Compound; Space group; Case; Method; Volume [Å3/atom]; experiment
Cu3GePd4; #139; (001) biaxial strain, ε = +1.2%; r2SCAN; 13.6; -
Se2Si; #205; -; LDA; 18.9; Se2Si (Ibam): volume 28.28 Å³/atom (diffraction)